Relaxed structures from a DFT study of interstitial Ru in GeSi (F-43m)

They can include metastable forms and reference structures, such as a clean host or a free molecule. Learned potentials proposed many of the starting structures, and made any amorphous part.

A periodic cell (Ge27RuSi27, charge -1, atomic moments summing to 0.8 μB), relaxed in r2SCAN with forces of up to 0.11 eV/Å left:
55
Lattice="-8.3202 0 8.3202 0 8.3202 8.3202 -8.3202 8.3202 0" pbc="T T T"
Ge -0.018 0.023 0.016
Ge -2.763 0.023 2.76
Ge -5.55 8.3 2.764
Ge -8.315 11.095 2.78
Si -4.152 4.167 4.155
Si -6.941 6.928 4.159
Si -9.702 9.718 4.167
Ge -5.548 5.54 5.549
Ge -8.337 8.3 5.549
Ge -2.759 8.299 5.548
Ge -5.543 0.042 5.554
Ge -5.547 11.022 5.552
Ge -11.077 11.102 5.552
Ge -8.295 13.864 5.577
Si -6.944 4.168 6.943
Si -9.739 6.926 6.928
Si -4.156 6.928 6.941
Si -12.479 9.731 6.934
Si -6.942 9.67 6.943
Si -9.68 12.478 6.945
Ge -8.332 5.557 8.329
Ge -11.106 8.323 8.313
Ge -5.548 8.299 8.335
Ge -13.866 11.099 8.333
Ge -8.319 11.061 8.325
Ge -2.787 11.097 8.312
Ge -11.085 13.854 8.327
Ge -5.572 13.864 8.314
Si -9.71 4.152 9.708
Si -12.486 6.928 9.686
Si -6.927 6.922 9.736
Si -15.249 9.717 9.713
Si -9.706 9.688 9.713
Si -4.168 9.718 9.702
Si -12.47 12.475 9.727
Si -6.946 12.477 9.695
Si -9.71 15.256 9.709
Ge -11.085 5.557 11.09
Ge -8.305 8.32 11.109
Ge -11.098 11.059 11.097
Ge -5.552 11.099 11.086
Ge -13.842 13.86 11.11
Ge -8.333 13.856 11.092
Si -9.674 6.923 12.492
Si -12.476 9.669 12.477
Si -6.932 9.728 12.489
Si -15.241 12.44 12.487
Si -9.736 12.478 12.475
Si -12.466 15.349 12.457
Ge -11.12 13.867 13.846
Ge -8.338 11.101 13.866
Ru -13.872 13.883 13.871
Si -12.502 12.448 15.248
Si -9.717 9.719 15.252
Si -15.269 15.351 15.284

A periodic cell (Ge27RuSi27, net moment 2 μB), relaxed in HSE06 with forces of up to 0.11 eV/Å left:
55
Lattice="-8.3202 0 8.3202 0 8.3202 8.3202 -8.3202 8.3202 0" pbc="T T T"
Ge -0.015 0.023 0.014
Ge -2.768 2.764 0.012
Ge -5.559 5.539 0.038
Ge -2.76 0.019 2.759
Ge -5.547 2.774 2.775
Ge -0.015 2.763 2.765
Ge -2.774 5.545 2.777
Ge -5.549 8.317 2.774
Si -4.161 4.164 4.165
Si -6.936 6.936 4.161
Si -9.706 9.712 4.169
Ge -5.544 0.039 5.548
Ge -11.073 5.543 5.545
Ge -5.549 5.547 5.549
Ge -8.324 8.315 5.548
Ge -2.772 8.315 5.549
Ge -0.025 5.535 5.561
Ge -5.55 11.049 5.55
Ge -11.092 11.094 5.551
Si -6.934 4.163 6.934
Si -9.709 6.94 6.942
Si -4.159 6.934 6.935
Si -12.472 9.715 6.944
Si -6.944 9.699 6.945
Si -9.704 12.471 6.95
Ge -8.32 5.546 8.321
Ge -11.096 8.317 8.323
Ge -5.546 8.315 8.322
Ge -13.867 11.093 8.324
Ge -8.325 11.077 8.329
Ge -11.091 13.866 8.324
Si -9.708 4.168 9.707
Si -12.476 6.939 9.712
Si -6.939 6.941 9.708
Si -15.249 9.714 9.713
Si -9.707 9.699 9.711
Si -4.168 9.712 9.706
Si -12.466 12.471 9.709
Si -6.949 12.471 9.713
Si -9.706 15.256 9.707
Ge -5.538 5.539 11.066
Ge -8.32 8.316 11.098
Ge -11.09 11.077 11.092
Ge -8.326 13.866 11.095
Si -9.705 6.936 12.481
Si -12.473 9.7 12.475
Si -6.943 9.716 12.474
Si -15.273 12.454 12.459
Si -9.714 12.475 12.472
Si -12.458 15.297 12.454
Ge -8.325 11.094 13.868
Ru -13.877 13.839 13.887
Si -9.713 9.715 15.249
Si -12.468 12.456 15.278
Si -15.28 15.296 15.287

A periodic cell (Ge27RuSi27, charge -1, net moment 1 μB), relaxed in HSE06:
55
Lattice="-8.3202 0 8.3202 0 8.3202 8.3202 -8.3202 8.3202 0" pbc="T T T"
Ge -0.036 0.062 0.032
Ge -2.745 0.062 2.744
Ge -5.559 8.278 2.747
Si -4.154 4.16 4.157
Si -6.945 6.91 4.154
Si -9.682 9.742 4.167
Ge -8.352 8.277 5.541
Ge -5.548 10.928 5.55
Ge -5.544 0.075 5.555
Ge -5.549 5.53 5.551
Ge -2.744 8.277 5.557
Ge -11.078 11.103 5.561
Ge -8.29 13.865 5.601
Si -6.944 4.159 6.943
Si -9.743 6.904 6.922
Si -4.151 6.911 6.945
Si -12.471 9.727 6.942
Si -6.95 9.614 6.95
Si -9.674 12.47 6.953
Ge -8.329 5.549 8.328
Ge -11.108 8.299 8.312
Ge -8.316 11.036 8.321
Ge -13.857 11.1 8.334
Ge -11.077 13.842 8.335
Ge -5.598 13.866 8.306
Ge -5.539 8.277 8.351
Si -9.711 4.151 9.707
Si -12.495 6.904 9.68
Si -6.92 6.902 9.742
Si -15.252 9.742 9.733
Si -9.706 9.666 9.713
Si -4.167 9.742 9.684
Si -12.461 12.467 9.732
Si -6.955 12.469 9.687
Si -9.71 15.265 9.709
Ge -11.086 5.549 11.092
Ge -8.303 8.297 11.114
Ge -11.099 11.036 11.101
Ge -16.602 11.149 11.134
Ge -5.56 11.101 11.085
Ge -8.34 13.844 11.084
Ge -13.814 13.863 11.114
Si -12.44 15.377 12.432
Si -9.671 6.901 12.5
Si -12.467 9.614 12.468
Si -6.94 9.727 12.482
Si -9.742 12.473 12.468
Si -15.166 12.463 12.562
Ge -11.125 13.869 13.823
Ge -8.339 11.103 13.857
Ru -13.866 14.078 13.874
Si -12.578 12.467 15.17
Si -9.737 9.744 15.252
Si -15.297 15.378 15.308
Ge -11.142 11.15 16.599

A periodic cell (Ge27RuSi27, charge -2), relaxed in HSE06 with forces of up to 0.19 eV/Å left:
55
Lattice="-8.3202 0 8.3202 0 8.3202 8.3202 -8.3202 8.3202 0" pbc="T T T"
Ge -2.77 2.766 0.026
Ge -0.056 0.029 0.077
Ge -5.545 5.536 0.083
Si -4.146 4.16 4.16
Si -6.937 6.948 4.154
Si -9.709 9.713 4.154
Ge -5.549 5.543 5.541
Ge -8.316 8.33 5.554
Ge -11.076 11.084 5.56
Si -6.95 4.151 6.917
Si -9.734 6.928 6.896
Si -4.149 6.954 6.91
Si -12.497 9.664 6.886
Si -6.91 9.753 6.892
Si -9.656 12.502 6.896
Ge -5.56 2.718 8.273
Ge -8.348 5.542 8.296
Ge -2.735 5.544 8.267
Ge -11.105 8.303 8.306
Ge -5.545 8.35 8.283
Ge -8.304 11.098 8.31
Si -6.939 6.956 9.636
Si -12.449 12.449 9.585
Si -9.694 4.151 9.732
Si -12.475 6.939 9.728
Si -15.267 9.733 9.737
Si -9.695 9.697 9.681
Si -4.15 9.689 9.73
Si -6.932 12.48 9.73
Si -9.758 15.251 9.751
Ge -5.522 5.513 10.903
Ge -11.094 11.091 11.05
Ge -11.068 5.564 11.114
Ge -13.855 8.337 11.102
Ge -8.304 8.306 11.081
Ge -5.548 11.072 11.105
Ge -8.33 13.856 11.1
Ge -16.601 11.134 11.157
Ge -11.161 16.587 11.178
Si -15.169 12.593 12.416
Si -9.66 6.931 12.507
Si -12.479 9.75 12.478
Si -6.912 9.672 12.495
Si -9.72 12.467 12.469
Si -12.584 15.154 12.466
Ge -11.082 8.338 13.841
Ge -8.329 11.062 13.848
Ge -13.844 11.147 13.861
Ge -11.111 13.816 13.867
Ge -16.582 13.894 13.899
Ge -13.919 16.568 13.907
Ru -14.021 13.826 14.138
Si -9.717 9.716 15.27
Si -12.448 12.489 15.32
Si -15.296 15.355 15.405

A periodic cell (Ge27RuSi27, charge +4), relaxed in HSE06 with forces of up to 0.10 eV/Å left:
55
Lattice="-8.3202 0 8.3202 0 8.3202 8.3202 -8.3202 8.3202 0" pbc="T T T"
Ge -2.778 2.779 0.028
Ge -0.064 0.096 0.057
Ge -5.603 5.574 0.055
Ge -2.729 0.095 2.733
Ge -5.557 2.758 2.804
Ge -0.032 2.788 2.761
Ge -2.798 5.541 2.798
Ge -8.331 5.555 2.79
Ge -5.571 8.311 2.792
Si -4.178 4.131 4.178
Si -6.939 6.911 4.182
Si -9.691 9.71 4.197
Ge -11.07 5.576 5.521
Ge -8.32 2.764 5.566
Ge -2.799 2.763 5.556
Ge -5.558 5.54 5.559
Ge -0.048 5.564 5.595
Ge -8.328 8.31 5.551
Ge -2.792 8.303 5.569
Ge -5.567 11.029 5.551
Si -6.941 4.136 6.941
Si -4.18 6.907 6.941
Si -9.714 6.934 6.969
Si -12.473 9.657 6.968
Si -6.968 9.678 6.974
Si -9.716 12.414 6.979
Ge -5.562 2.766 8.318
Ge -8.325 5.539 8.323
Ge -2.786 5.551 8.332
Ge -5.552 8.305 8.328
Ge -11.091 8.311 8.352
Ge -8.341 11.057 8.35
Si -9.727 4.177 9.716
Si -12.473 6.936 9.729
Si -6.964 6.928 9.714
Si -15.242 9.708 9.742
Si -9.715 9.676 9.725
Si -4.201 9.703 9.697
Si -12.461 12.416 9.724
Si -6.971 12.418 9.724
Si -9.715 15.217 9.717
Ge -5.518 5.573 11.075
Ge -8.342 8.307 11.095
Ge -11.09 11.057 11.1
Si -12.408 15.27 12.415
Si -9.724 6.931 12.475
Si -12.467 9.675 12.473
Si -6.964 9.658 12.482
Si -15.275 12.426 12.487
Si -9.719 12.421 12.469
Ru -13.876 13.84 13.892
Ge -13.874 16.626 13.878
Si -9.748 9.708 15.238
Si -12.49 12.431 15.274
Si -15.347 15.262 15.346

A periodic cell (Ge27RuSi27, charge +3, net moment 1 μB), relaxed in HSE06:
55
Lattice="-8.3202 0 8.3202 0 8.3202 8.3202 -8.3202 8.3202 0" pbc="T T T"
Ge -0.045 0.079 0.043
Ge -2.762 2.779 0.021
Ge -5.569 5.566 0.065
Ge -2.724 0.073 2.727
Ge -5.542 2.77 2.792
Ge -2.782 5.541 2.789
Ge -8.315 5.557 2.787
Ge -5.555 8.32 2.789
Si -4.168 4.153 4.171
Si -6.927 6.925 4.173
Si -9.692 9.706 4.187
Ge -5.54 0.009 5.541
Ge -2.784 2.773 5.543
Ge -11.057 5.571 5.533
Ge -8.312 8.317 5.547
Ge -5.553 11.066 5.547
Ge -8.314 2.777 5.555
Ge -5.548 5.544 5.55
Ge -0.04 5.566 5.566
Ge -2.784 8.319 5.551
Si -6.931 4.156 6.929
Si -4.167 6.924 6.925
Si -9.703 6.946 6.96
Si -12.464 9.677 6.958
Si -6.953 9.704 6.957
Si -9.708 12.44 6.957
Ge -5.555 2.777 8.31
Ge -8.318 5.542 8.313
Ge -2.777 5.556 8.309
Ge -11.083 8.32 8.344
Ge -5.541 8.316 8.31
Ge -8.326 11.082 8.336
Si -9.711 4.181 9.71
Si -12.461 6.945 9.729
Si -6.957 6.946 9.692
Si -15.231 9.71 9.726
Si -9.709 9.707 9.711
Si -4.185 9.706 9.695
Si -12.46 12.446 9.697
Si -6.954 12.44 9.724
Si -9.703 15.216 9.706
Ge -5.532 5.567 11.04
Ge -8.339 2.78 11.078
Ge -8.335 8.321 11.079
Ge -11.088 11.086 11.085
Si -12.416 15.257 12.409
Si -9.715 6.945 12.462
Si -12.462 9.709 12.463
Si -6.955 9.677 12.467
Si -9.707 12.446 12.462
Si -15.267 12.45 12.456
Ru -13.87 13.878 13.882
Si -9.725 9.71 15.23
Si -12.471 12.453 15.282
Si -15.32 15.249 15.334

A periodic cell (Ge27RuSi27, charge +2, net moment 2 μB), relaxed in HSE06:
55
Lattice="-8.3202 0 8.3202 0 8.3202 8.3202 -8.3202 8.3202 0" pbc="T T T"
Ge -0.048 0.098 0.049
Ge -5.582 5.57 0.04
Ge -2.726 0.098 2.73
Ge -5.544 2.785 2.779
Ge -8.322 5.546 2.779
Ge -2.774 5.545 2.779
Ge -5.554 8.296 2.779
Si -4.16 4.163 4.162
Si -6.932 6.914 4.168
Si -9.68 9.722 4.191
Ge -5.548 0.057 5.548
Ge -2.774 2.786 5.545
Ge -5.549 5.534 5.549
Ge -11.066 5.568 5.516
Ge -8.322 8.296 5.545
Ge -8.324 2.785 5.554
Ge -0.03 5.57 5.586
Ge -2.775 8.293 5.555
Ge -5.547 10.99 5.551
Si -6.938 4.163 6.936
Si -9.715 6.933 6.949
Si -4.165 6.912 6.932
Si -12.465 9.707 6.952
Si -6.955 9.665 6.957
Si -9.701 12.447 6.959
Ge -11.098 2.794 8.323
Ge -5.553 2.785 8.319
Ge -8.324 5.544 8.32
Ge -2.775 5.546 8.322
Ge -11.092 8.317 8.328
Ge -5.542 8.295 8.321
Ge -8.322 11.063 8.329
Si -9.711 4.169 9.708
Si -12.467 6.934 9.71
Si -6.95 6.933 9.71
Si -15.225 9.719 9.735
Si -9.709 9.694 9.71
Si -4.191 9.718 9.686
Si -12.461 12.446 9.713
Si -6.955 12.45 9.708
Si -9.707 15.229 9.71
Ge -8.32 2.8 11.094
Ge -5.512 5.573 11.06
Ge -8.325 8.318 11.092
Ge -11.093 11.063 11.094
Si -12.416 15.287 12.417
Si -9.702 6.932 12.47
Si -12.461 9.664 12.464
Si -6.953 9.709 12.466
Si -15.231 12.436 12.504
Si -9.716 12.449 12.462
Ru -13.868 13.921 13.87
Si -9.736 9.719 15.227
Si -12.507 12.439 15.236
Si -15.317 15.287 15.324

A periodic cell (Ge27RuSi27), relaxed in HSE06:
55
Lattice="-8.3202 0 8.3202 0 8.3202 8.3202 -8.3202 8.3202 0" pbc="T T T"
Ge -2.725 0.11 2.733
Ge -5.565 8.249 2.734
Ge -5.556 2.801 2.754
Si -4.151 4.168 4.153
Si -6.948 6.893 4.15
Si -9.662 9.754 4.183
Ge -5.547 0.131 5.549
Ge -5.548 5.526 5.55
Ge -8.364 8.248 5.535
Ge -2.733 8.247 5.564
Ge -5.546 10.819 5.552
Ge -11.068 11.122 5.556
Ge -8.27 13.889 5.619
Si -6.946 4.168 6.946
Si -9.759 6.895 6.93
Si -4.149 6.892 6.949
Si -6.964 9.556 6.967
Si -12.46 9.753 6.953
Si -9.66 12.464 6.966
Ge -8.336 5.543 8.334
Ge -11.111 8.306 8.31
Ge -8.31 11.016 8.317
Ge -13.86 11.119 8.343
Ge -11.07 13.844 8.347
Ge -5.617 13.889 8.278
Ge -8.369 0.109 8.367
Ge -5.532 8.248 8.365
Si -9.71 4.142 9.708
Si -12.487 6.894 9.664
Si -9.708 9.664 9.711
Si -4.181 9.748 9.671
Si -15.235 9.75 9.748
Si -6.964 12.465 9.668
Si -9.709 15.28 9.709
Si -6.93 6.892 9.756
Si -12.454 12.463 9.752
Ge -11.081 5.543 11.085
Ge -8.304 8.306 11.112
Ge -11.106 11.016 11.105
Ge -8.348 13.845 11.073
Ge -13.794 13.894 11.142
Ge -16.582 11.171 11.151
Si -12.43 15.417 12.431
Si -9.658 6.894 12.489
Si -12.453 9.556 12.454
Si -6.956 9.757 12.466
Si -9.758 12.466 12.454
Si -15.117 12.424 12.616
Ge -11.148 13.887 13.806
Ge -8.35 11.123 13.864
Ru -13.869 14.085 13.87
Si -12.621 12.425 15.123
Si -9.753 9.75 15.238
Si -15.304 15.416 15.309
Ge -11.157 11.168 16.585

A periodic cell (Ge27RuSi27, charge +1, net moment 3 μB), relaxed in HSE06:
55
Lattice="-8.3202 0 8.3202 0 8.3202 8.3202 -8.3202 8.3202 0" pbc="T T T"
Ge -0.038 0.071 0.037
Ge -2.771 2.78 0.009
Ge -5.566 5.55 0.056
Ge -2.74 0.071 2.74
Ge -5.551 2.77 2.785
Ge -8.319 5.541 2.783
Ge -2.778 5.545 2.78
Ge -5.548 8.312 2.784
Si -4.162 4.16 4.163
Si -6.931 6.929 4.168
Si -9.691 9.723 4.185
Ge -8.312 2.769 5.547
Ge -11.046 5.55 5.534
Ge -2.782 8.311 5.549
Ge -5.548 11.042 5.549
Ge -5.548 0.017 5.551
Ge -2.784 2.77 5.552
Ge -5.548 5.537 5.55
Ge -0.049 5.548 5.566
Ge -8.315 8.312 5.55
Si -6.935 4.161 6.936
Si -9.701 6.942 6.944
Si -4.165 6.928 6.933
Si -12.471 9.691 6.947
Si -6.945 9.702 6.947
Si -9.711 12.458 6.95
Ge -5.546 2.77 8.313
Ge -8.319 5.545 8.32
Ge -2.777 5.539 8.318
Ge -11.089 8.307 8.329
Ge -5.549 8.311 8.315
Ge -8.325 11.077 8.329
Si -9.71 4.173 9.709
Si -12.474 6.943 9.719
Si -6.943 6.941 9.702
Si -15.233 9.723 9.727
Si -9.708 9.698 9.711
Si -4.184 9.722 9.691
Si -12.467 12.458 9.704
Si -6.95 12.46 9.716
Si -9.708 15.231 9.71
Ge -5.53 5.548 11.045
Ge -8.329 2.782 11.088
Ge -8.325 8.307 11.092
Ge -11.09 11.077 11.093
Si -12.416 15.258 12.416
Si -9.715 6.941 12.476
Si -12.471 9.702 12.473
Si -6.944 9.691 12.473
Si -15.256 12.463 12.479
Si -9.705 12.46 12.471
Ru -13.865 13.911 13.874
Si -9.727 9.724 15.234
Si -12.483 12.466 15.258
Si -15.321 15.257 15.324

A periodic cell (Ge27RuSi27, charge +1, net moment 1 μB), relaxed in HSE06 with forces of up to 0.23 eV/Å left:
55
Lattice="-8.3202 0 8.3202 0 8.3202 8.3202 -8.3202 8.3202 0" pbc="T T T"
Ge -0.03 0.039 0.029
Ge -5.567 5.565 0.001
Ge -2.744 0.037 2.751
Ge -5.547 2.795 2.77
Ge -0.006 2.763 2.767
Ge -5.557 8.292 2.768
Si -4.155 4.177 4.16
Si -6.938 6.917 4.163
Si -9.703 9.715 4.183
Ge -5.548 0.087 5.549
Ge -2.763 2.796 5.549
Ge -5.549 5.537 5.55
Ge -8.334 8.291 5.542
Ge -8.334 2.796 5.551
Ge -2.762 8.29 5.557
Ge -5.547 10.982 5.551
Si -6.941 4.176 6.94
Si -9.73 6.932 6.946
Si -4.16 6.917 6.936
Si -12.463 9.736 6.953
Si -6.957 9.657 6.958
Si -9.682 12.467 6.957
Ge -5.549 2.794 8.329
Ge -8.332 5.545 8.328
Ge -11.098 8.325 8.323
Ge -5.54 8.291 8.331
Ge -8.321 11.061 8.329
Ge -2.775 11.081 8.329
Ge -11.088 13.864 8.328
Si -9.71 4.158 9.707
Si -12.469 6.933 9.698
Si -6.948 6.932 9.722
Si -15.232 9.711 9.71
Si -9.709 9.697 9.71
Si -4.184 9.707 9.711
Si -12.465 12.466 9.728
Si -6.952 12.467 9.693
Si -9.709 15.259 9.708
Ge -11.084 5.544 11.092
Ge -8.318 8.326 11.098
Ge -11.095 11.062 11.093
Ge -13.847 13.888 11.1
Ge -8.33 13.865 11.091
Si -9.686 6.931 12.474
Si -12.458 9.657 12.462
Si -6.954 9.738 12.467
Si -15.248 12.408 12.482
Si -9.733 12.468 12.464
Si -12.467 15.349 12.463
Ge -16.626 13.885 13.892
Ru -13.868 13.863 13.872
Ge -11.11 13.883 13.85
Si -9.713 9.712 15.237
Si -12.49 12.411 15.256
Si -15.267 15.349 15.279

A periodic cell (Ge27RuSi27, charge +2), relaxed in DD-RSH-CAM with forces of up to 0.12 eV/Å left:
55
Lattice="-8.3202 0 8.3202 0 8.3202 8.3202 -8.3202 8.3202 0" pbc="T T T"
Ge -2.765 2.756 0.029
Ge -5.57 5.562 0.033
Ge -2.722 0.028 2.728
Ge -5.539 2.766 2.785
Ge -0.029 2.758 2.764
Ge -2.781 5.532 2.784
Ge -8.313 5.554 2.775
Ge -5.555 8.313 2.779
Si -4.168 4.162 4.17
Si -6.927 6.93 4.167
Si -9.708 9.699 4.184
Ge -5.526 0.02 5.523
Ge -2.784 2.766 5.542
Ge -5.547 5.543 5.549
Ge -8.317 8.307 5.542
Ge -5.552 11.059 5.549
Ge -8.321 2.784 5.555
Ge -11.07 5.558 5.551
Ge -0.028 5.564 5.569
Ge -2.776 8.315 5.554
Si -6.93 4.17 6.93
Si -4.163 6.931 6.926
Si -9.701 6.948 6.96
Si -12.47 9.7 6.966
Si -6.951 9.697 6.954
Si -9.71 12.447 6.957
Ge -8.348 0.065 8.348
Ge -5.555 2.786 8.323
Ge -8.32 5.533 8.32
Ge -2.773 5.557 8.315
Ge -11.085 8.32 8.337
Ge -5.539 8.306 8.317
Ge -8.327 11.072 8.331
Si -9.711 4.178 9.711
Si -12.461 6.942 9.717
Si -6.958 6.948 9.7
Si -15.233 9.719 9.721
Si -9.712 9.71 9.711
Si -4.18 9.695 9.711
Si -6.953 12.447 9.713
Si -12.461 12.467 9.713
Si -9.689 15.24 9.692
Ge -5.548 5.565 11.072
Ge -8.334 8.323 11.085
Ge -11.088 11.084 11.089
Si -12.427 15.288 12.435
Si -9.713 6.943 12.462
Si -12.461 9.704 12.461
Si -6.962 9.702 12.47
Si -15.283 12.441 12.452
Si -9.71 12.465 12.461
Ru -13.884 13.855 13.885
Si -9.718 9.718 15.232
Si -12.454 12.443 15.285
Si -15.304 15.289 15.307

A periodic cell (Ge27RuSi27, charge +1, net moment 1 μB), relaxed in DD-RSH-CAM:
55
Lattice="-8.3202 0 8.3202 0 8.3202 8.3202 -8.3202 8.3202 0" pbc="T T T"
Ge -0.03 0.054 0.03
Ge -2.773 2.774 0.007
Ge -5.573 5.559 0.018
Ge -2.742 0.055 2.747
Ge -5.546 2.79 2.771
Ge -2.77 5.546 2.775
Ge -5.554 8.295 2.771
Si -4.158 4.17 4.162
Si -6.938 6.92 4.162
Si -9.694 9.718 4.183
Ge -5.547 0.076 5.548
Ge -8.331 2.789 5.55
Ge -2.765 2.79 5.548
Ge -8.33 8.295 5.547
Ge -5.549 5.54 5.55
Ge -2.766 8.294 5.553
Ge -5.548 10.996 5.551
Ge -8.329 13.879 5.578
Si -6.939 4.168 6.937
Si -9.724 6.93 6.944
Si -4.159 6.919 6.937
Si -12.464 9.73 6.952
Si -6.952 9.665 6.954
Si -9.693 12.465 6.957
Ge -5.55 2.789 8.328
Ge -8.326 5.546 8.323
Ge -11.097 8.321 8.323
Ge -5.543 8.294 8.329
Ge -8.321 11.063 8.327
Ge -11.09 13.864 8.328
Si -9.71 4.166 9.707
Si -12.472 6.93 9.701
Si -6.946 6.93 9.719
Si -15.234 9.715 9.719
Si -9.709 9.696 9.711
Si -4.183 9.713 9.7
Si -12.464 12.465 9.722
Si -6.953 12.465 9.699
Si -9.707 15.252 9.709
Ge -8.325 2.777 11.088
Ge -5.52 5.563 11.083
Ge -8.32 8.322 11.098
Ge -11.096 11.064 11.096
Ge -8.328 13.864 11.092
Si -9.694 6.928 12.476
Si -12.465 9.665 12.468
Si -6.952 9.732 12.466
Si -15.25 12.428 12.486
Si -9.724 12.467 12.465
Si -12.451 15.323 12.451
Ge -11.09 13.878 13.845
Ru -13.87 13.85 13.873
Si -9.721 9.715 15.236
Si -12.49 12.429 15.255
Si -15.281 15.321 15.288

A periodic cell (Ge27RuSi27, charge -1, net moment 1 μB), relaxed in DD-RSH-CAM:
55
Lattice="-8.3202 0 8.3202 0 8.3202 8.3202 -8.3202 8.3202 0" pbc="T T T"
Ge -0.037 0.062 0.031
Ge -2.745 0.062 2.744
Ge -5.56 8.278 2.747
Si -4.154 4.16 4.157
Si -6.946 6.91 4.154
Si -9.682 9.743 4.166
Ge -8.352 8.277 5.54
Ge -5.548 10.932 5.55
Ge -5.544 0.071 5.555
Ge -5.549 5.531 5.55
Ge -2.744 8.277 5.558
Ge -11.078 11.102 5.561
Ge -8.291 13.865 5.602
Si -6.944 4.159 6.943
Si -9.743 6.904 6.923
Si -4.151 6.911 6.945
Si -12.471 9.727 6.942
Si -6.95 9.615 6.95
Si -9.675 12.47 6.953
Ge -8.329 5.549 8.329
Ge -11.108 8.299 8.311
Ge -8.316 11.036 8.321
Ge -13.857 11.098 8.334
Ge -11.077 13.841 8.335
Ge -5.599 13.867 8.308
Ge -5.538 8.277 8.352
Si -9.711 4.149 9.706
Si -12.495 6.904 9.681
Si -6.92 6.902 9.741
Si -15.252 9.742 9.733
Si -9.705 9.665 9.713
Si -4.167 9.743 9.683
Si -12.461 12.466 9.731
Si -6.954 12.468 9.688
Si -9.71 15.266 9.709
Ge -11.086 5.548 11.091
Ge -8.303 8.297 11.114
Ge -11.099 11.035 11.1
Ge -16.602 11.149 11.135
Ge -5.559 11.099 11.086
Ge -8.341 13.843 11.083
Ge -13.813 13.863 11.113
Si -12.441 15.378 12.434
Si -9.672 6.901 12.499
Si -12.468 9.615 12.468
Si -6.939 9.726 12.483
Si -9.741 12.472 12.468
Si -15.168 12.468 12.561
Ge -11.123 13.869 13.823
Ge -8.338 11.102 13.858
Ru -13.866 14.075 13.874
Si -12.576 12.472 15.172
Si -9.738 9.745 15.252
Si -15.296 15.379 15.307
Ge -11.143 11.152 16.598

A periodic cell (Ge27RuSi27, charge -2), relaxed in DD-RSH-CAM with forces of up to 0.14 eV/Å left:
55
Lattice="-8.3202 0 8.3202 0 8.3202 8.3202 -8.3202 8.3202 0" pbc="T T T"
Ge -2.77 2.765 0.025
Ge -0.056 0.027 0.076
Ge -5.545 5.535 0.078
Si -4.145 4.161 4.159
Si -6.936 6.949 4.154
Si -9.71 9.714 4.154
Ge -5.549 5.542 5.541
Ge -8.316 8.33 5.554
Ge -11.076 11.084 5.56
Si -6.951 4.152 6.917
Si -9.735 6.928 6.896
Si -4.15 6.955 6.91
Si -12.498 9.663 6.885
Si -6.91 9.753 6.891
Si -9.652 12.502 6.893
Ge -5.563 2.715 8.273
Ge -8.351 5.541 8.297
Ge -2.733 5.544 8.264
Ge -11.106 8.303 8.305
Ge -5.545 8.351 8.284
Ge -8.304 11.096 8.31
Si -6.942 6.958 9.637
Si -12.448 12.447 9.582
Si -9.694 4.148 9.734
Si -12.475 6.938 9.727
Si -15.269 9.733 9.739
Si -9.695 9.696 9.68
Si -4.147 9.689 9.729
Si -6.932 12.48 9.73
Si -9.76 15.251 9.753
Ge -5.521 5.513 10.903
Ge -11.094 11.09 11.049
Ge -11.066 5.565 11.114
Ge -13.854 8.338 11.102
Ge -8.305 8.306 11.084
Ge -5.547 11.071 11.104
Ge -8.331 13.857 11.101
Ge -16.599 11.135 11.16
Ge -11.161 16.587 11.18
Si -15.169 12.594 12.417
Si -9.659 6.93 12.51
Si -6.911 9.673 12.496
Si -12.48 9.752 12.479
Si -9.722 12.466 12.47
Si -12.584 15.157 12.467
Ge -11.083 8.337 13.84
Ge -8.329 11.061 13.848
Ge -13.845 11.151 13.86
Ge -11.114 13.816 13.866
Ge -16.575 13.896 13.899
Ge -13.92 16.566 13.906
Ru -14.017 13.828 14.135
Si -9.717 9.716 15.269
Si -12.451 12.488 15.322
Si -15.294 15.352 15.407

A periodic cell (Ge27RuSi27, charge +4), relaxed in DD-RSH-CAM:
55
Lattice="-8.3202 0 8.3202 0 8.3202 8.3202 -8.3202 8.3202 0" pbc="T T T"
Ge -2.778 2.779 0.028
Ge -0.064 0.096 0.057
Ge -5.603 5.574 0.055
Ge -2.729 0.095 2.733
Ge -5.557 2.758 2.804
Ge -0.032 2.788 2.761
Ge -2.798 5.541 2.798
Ge -8.331 5.555 2.79
Ge -5.571 8.311 2.792
Si -4.178 4.131 4.178
Si -6.939 6.911 4.182
Si -9.691 9.71 4.197
Ge -11.07 5.576 5.521
Ge -8.32 2.764 5.566
Ge -2.799 2.763 5.556
Ge -5.558 5.54 5.559
Ge -0.048 5.564 5.595
Ge -8.328 8.31 5.551
Ge -2.792 8.303 5.569
Ge -5.567 11.029 5.551
Si -6.941 4.136 6.941
Si -4.18 6.907 6.941
Si -9.714 6.934 6.969
Si -12.473 9.657 6.968
Si -6.968 9.678 6.974
Si -9.716 12.414 6.979
Ge -5.562 2.766 8.318
Ge -8.325 5.539 8.323
Ge -2.786 5.551 8.332
Ge -5.552 8.305 8.328
Ge -11.091 8.311 8.352
Ge -8.341 11.057 8.35
Si -9.727 4.177 9.716
Si -12.473 6.936 9.729
Si -6.964 6.928 9.714
Si -15.242 9.708 9.742
Si -9.715 9.676 9.725
Si -4.201 9.703 9.697
Si -12.461 12.416 9.724
Si -6.971 12.418 9.724
Si -9.715 15.217 9.717
Ge -5.518 5.573 11.075
Ge -8.342 8.307 11.095
Ge -11.09 11.057 11.1
Si -12.408 15.27 12.415
Si -9.724 6.931 12.475
Si -12.467 9.675 12.473
Si -6.964 9.658 12.482
Si -15.275 12.426 12.487
Si -9.719 12.421 12.469
Ru -13.876 13.84 13.892
Ge -13.874 16.626 13.878
Si -9.748 9.708 15.238
Si -12.49 12.431 15.274
Si -15.347 15.262 15.346
